Simulation summary

hybrid DFT (HSE06) run on Ca2La4Sn2ON (I4/mmm) finished: density of states within about 0.2 eV of the Fermi level = 0.512 states/eV per atom, shear modulus (Hill average) = 43.20 GPa, Young's modulus (Hill average) = 107.4 GPa, elastic constant C11 = 119.4 GPa, elastic constant C12 = 54.00 GPa, elastic constant C13 = 43.40 GPa
DFT (r2SCAN) run on L12 TiPt3 (Pm-3m, #221) (remark: doubtful) finished: density of states within about 0.2 eV of the Fermi level = 0.385 states/eV per atom
hybrid DFT (HSE06) run on Ca2Rh3As (R-3m, #166) finished: density of states within about 0.2 eV of the Fermi level = 0.377 states/eV per atom, shear modulus (Hill average) = 51.77 GPa, Young's modulus (Hill average) = 136.7 GPa, elastic constant C11 = 209.7 GPa, elastic constant C12 = 68.64 GPa, elastic constant C13 = 90.54 GPa
HSEsol run on Ti4WCo3 (P4/mmm, #123) finished: density of states within about 0.2 eV of the Fermi level = 0.575 states/eV per atom
N12 run on ScPtCu (Cmcm) finished: density of states within about 0.2 eV of the Fermi level = 0.593 states/eV per atom
DFT-LDA run on TiCu2Ga (Fm-3m, #225), at the lattice parameters of TiCu2Al finished: density of states within about 0.2 eV of the Fermi level = 0.397 states/eV per atom, mean Fermi velocity = 5.177 10⁵ m/s
r²SCAN+rVV10 run on Zr2RuGe (P21/m, #11) finished: density of states within about 0.2 eV of the Fermi level = 0.465 states/eV per atom
DFT (PBEsol) run on Hf3TaCN3 (Pm-3m, #221), at the lattice parameters of Hf3ZrCN3 finished: density of states within about 0.2 eV of the Fermi level = 0.307 states/eV per atom
DFT (PBEsol) run on Ru2PdAl3 (Cmmm, #65) finished: density of states within about 0.2 eV of the Fermi level = 0.229 states/eV per atom, shear modulus (Hill average) = 118.5 GPa, Young's modulus (Hill average) = 298.2 GPa, Drude plasma energy (mean over directions) = 4.837 eV, resistivity times mean free path, ρλ (mean over directions) = 16.27 10⁻¹⁶ Ω m², Poisson's ratio (Hill average) = 0.258
DFT (PBEsol) run on SrYCd4 (I-4m2) finished: density of states within about 0.2 eV of the Fermi level = 0.786 states/eV per atom
DFT-LDA run on Mo2Si (I4/mcm) finished: density of states within about 0.2 eV of the Fermi level = 0.784 states/eV per atom
MS-PBEl run on Ta2WMoC4 (P3m1) finished: density of states within about 0.2 eV of the Fermi level = 0.605 states/eV per atom
mTASK run on MgHg2SSe2 (Immm, #71), at the lattice parameters of MgCd2SSe2 finished: density of states within about 0.2 eV of the Fermi level = 0.226 states/eV per atom
DFT (PBEsol) run on V2CPb (P63/mmc, #194) finished: density of states within about 0.2 eV of the Fermi level = 0.628 states/eV per atom, shear modulus (Hill average) = 72.60 GPa, Young's modulus (Hill average) = 185.8 GPa, elastic constant C11 = 257.8 GPa, elastic constant C12 = 113.2 GPa, elastic constant C13 = 76.41 GPa
GAM run on VCrB2 (Amm2, #38), at 5 GPa finished: density of states within about 0.2 eV of the Fermi level = 0.525 states/eV per atom, mean Fermi velocity = 3.619 10⁵ m/s
HSEsol run on NbIn2 (P4/mmm, #123) finished: density of states within about 0.2 eV of the Fermi level = 0.267 states/eV per atom, mean Fermi velocity = 7.722 10⁵ m/s, shear modulus (Hill average) = 34.19 GPa, Young's modulus (Hill average) = 93.08 GPa, elastic constant C11 = 227.2 GPa, elastic constant C12 = 37.62 GPa
DFT (PBEsol) run on Fe5Ni (P4/mmm, #123), -3% strain applied along the [001] axis (remark: not the ground state) finished: density of states within about 0.2 eV of the Fermi level = 1.060 states/eV per atom, spin polarisation near the Fermi level = 17.41 %, largest spin moment on one atom = 2.363 μB, energy relative to the unstrained cell = 7.924 meV/atom, uniaxial stress, positive in tension = -7.188 GPa
DFT (PBEsol) run on BeHgPb2As4 (I-42m), on the lattice of BeHgSn2As4 finished: density of states within about 0.2 eV of the Fermi level = 0.108 states/eV per atom
DFT-LDA run on Mo3Ru (Immm, #71), at the lattice parameters of Nb3Ru finished: density of states within about 0.2 eV of the Fermi level = 1.045 states/eV per atom, mean Fermi velocity = 3.780 10⁵ m/s
DFT (r2SCAN) run on Ga2NP (R3m, #160), +1% strain applied along the [1-100] axis finished: density of states within about 0.2 eV of the Fermi level = 0.059 states/eV per atom, energy relative to the unstrained cell = 0.709 meV/atom, uniaxial stress, positive in tension = 1.496 GPa
OFR2 run on YNi2Si2 (I4/mmm, #139) finished: density of states within about 0.2 eV of the Fermi level = 0.609 states/eV per atom
hybrid DFT (HSE06) run on Ti5AgAl4 (P4/mmm, #123) finished: density of states within about 0.2 eV of the Fermi level = 0.587 states/eV per atom
BEEF-vdW run on Ta2HfW5 (P-4m2, #115) finished: density of states within about 0.2 eV of the Fermi level = 0.764 states/eV per atom
hybrid DFT (HSE06) run on CaFeO3 (Pm-3m, #221), at the lattice parameters of BaFeO3 finished: density of states within about 0.2 eV of the Fermi level = 0.086 states/eV per atom, spin polarisation near the Fermi level = 99.45 %, largest spin moment on one atom = 3.760 μB; vs experiment: CaFeO3 (Pnma): ordered moment 3.5 μB (for Fe, the larger of two Fe moments, in a spiral model, at 15 K, by neutron diffraction, on a powder)
hybrid DFT (HSE06) run on Pt5Pd (Cmmm, #65) finished: density of states within about 0.2 eV of the Fermi level = 1.227 states/eV per atom
SCAN run on Sc2PtAg (P4/mmm, #123) (remark: doubtful) finished: density of states within about 0.2 eV of the Fermi level = 0.562 states/eV per atom
MS0 run on Nb4ZnC2P (P-6m2, #187) finished: density of states within about 0.2 eV of the Fermi level = 0.297 states/eV per atom
hybrid DFT (HSE06) run on TiTaCu (P4/nmm, #129), at 9 GPa finished: density of states within about 0.2 eV of the Fermi level = 0.690 states/eV per atom
DFT (r2SCAN) run on CaLa2Zn (P4/mmm, #123), (100) plane strained biaxially by -1.6% finished: density of states within about 0.2 eV of the Fermi level = 1.047 states/eV per atom, energy relative to the unstrained cell = 1.920 meV/atom, mean in-plane stress, positive in tension = -0.603 GPa
DFT (r2SCAN) run on HfPd3Au2 (Cmmm, #65) finished: density of states within about 0.2 eV of the Fermi level = 0.312 states/eV per atom
optB88-vdW run on InGe2Sb (I-42d, #122) finished: density of states within about 0.2 eV of the Fermi level = 0.060 states/eV per atom
hybrid DFT (HSE06) run on Nb6CN2 (P-31m, #162) finished: density of states within about 0.2 eV of the Fermi level = 0.273 states/eV per atom, shear modulus (Hill average) = 133.9 GPa, Young's modulus (Hill average) = 346.6 GPa, elastic constant C11 = 456.4 GPa, elastic constant C12 = 191.6 GPa, elastic constant C13 = 188.6 GPa